Computed values

HSE06@PBE run on ordered AlP₀.₂₅As₀.₇₅ in Amm2, orthorhombic, [001]–[010] shear strain: +1.8% finished: theoretical band gap = 1.90 eV
DFT (PBE) run on Ni₂Pt₂GeSi₃ in Pm, monoclinic, (010)-plane biaxial strain: +1% finished: theoretical band gap = 0.00 eV
DFT (PBEsol) run on AgInSTe in I212121 (remark: doubtful: the gap is so narrow that the bands may be crossed or inverted) finished: theoretical band gap = 0.14 eV
DFT (PBEsol) run on FeNiP in Pm, +1% biaxial strain in the (010) plane finished: theoretical band gap = 0.00 eV
HSE06+D3(BJ) run on indium gallium phosphide (In₂GaP₃) in I4̄m2, tetragonal, at the lattice parameters of In₂GaAs₃ finished: theoretical band gap = 0.69 eV
DFT (PBEsol) run on InTe in F-43m finished: theoretical band gap = 0.00 eV; vs measured: InTe (I4/mcm): band gap = 0.22 eV (polycrystal, optical absorption)
DFT (PBEsol) run on ZnAl2O4 spinel in Fd-3m, +3% biaxial strain in the (001) plane finished: theoretical band gap = 3.54 eV
SCAN run on ordered Sn₀.₅Ge₀.₅ in I4̄m2, tetragonal, ε_[110] = +1.2%, uniaxial finished: theoretical band gap = 0.00 eV
hybrid DFT (HSE06) run on Zn₂Pb₂Se₃Te in Pm, monoclinic finished: theoretical band gap = 1.29 eV
DFT (PBEsol) run on Sr2ZrPbO6 in P4/mmm finished: theoretical band gap = 0.64 eV
DFT (PBEsol) run on sodium cobalt zirconium hydride (NaCoZr₂H₁₁) in C2/m, monoclinic finished: theoretical band gap = 0.00 eV
GW (G0W0 from PBEsol) run on barium strontium hafnium oxide (BaSrHf₂O₆) in R3m, rhombohedral, at the lattice parameters of BaSrTi₂O₆ finished: theoretical band gap = 5.51 eV